* TaSiC2(11-20) surface (space group R3m, No. 160), d_slab = 6.4 Å: optB88-vdW (remark: doubtful: it includes the strain energy of another functional's geometry) surface formation energy 2.05 J m⁻²
* KPd2O3 (space group R-3m, No. 166): GGA-PBE unit-cell parameter a 6.228 Å, unit cell dimension c 18.56 Å, density 4.793 g cm⁻³, mean nearest-neighbour distance 2.163 Å, K–neighbour distance averaged over the 6 closest atoms 2.757 Å [measured: a = 6.073, c = 18.777 Å (293 K, diffraction)]
* carbon (C), two-dimensional structure: HSE (remark: doubtful) work function Φ 4.27 eV
* Li3PS2Se2(110) surface (space group Fmm2, No. 42), d_slab = 5.8 Å: HSE06@PBE (remark: doubtful: the step to a band edge, which was taken from another method's bands, may not hold here) E_vac − E_VBM 6.11 eV
* InGaP2(11-20) surface (space group P3m1, No. 156), d_slab = 8.0 Å: GLLB-SC calculated band gap 2.84 eV [measured: bulk Ga0.5In0.5P (alloy, F-43m): band gap 1.92 eV (298 K, totally disordered alloy, near 1:1 Ga:In)]
* Ir2Ni, (0001)-oriented film, parent-cubic {111} orientation, thickness of about 13 Å, with replacement of the outermost iridium by ruthenium: RPBE calculated band gap 0.00 eV
* CaHfTe3 (space group Pnma, No. 62): GGA-PBE calculated band gap 0.35 eV
* ilmenite-type magnesium metastannate(11-20) surface (space group R-3, No. 148), d_slab = 8.0 Å: HSE calculated minimum vertical band gap 2.802 eV